formula	symmetry	expt.	functional	V/N [Å3/atom]
CrFeO₆Te	P-42₁m, #113	-	r2SCAN+U	11
tristrontium tellurate	R-3, #148	Sr3TeO6 (P-1): volume 14.36 Å³/atom (296 K, diffraction)	DFT (r2SCAN)	15
O₇Pa₂Pb₂	Cc, #9	-	DFT (r2SCAN)	17
La₂OY₂	P4/mmm, #123	-	DFT (r2SCAN)	26